Computed values

Q: What does PET-OMat-S (machine-learned potential) give for NiHfO3 [#148] (remark: without LO-TO splitting)?
A: The highest optical phonon frequency at Γ is 654 cm^-1.

Q: What does GFN1-xTB (tight binding) give for AlAs (under biaxial strain of +1% in the (001) plane, other dimensions fixed) (remark: without LO-TO splitting)?
A: The highest optical phonon frequency at Γ is 325 cm^-1.
In the lab, unstrained AlAs (zinc blende, F-43m) shows a highest zone-centre phonon of 363 cm⁻¹ (Raman).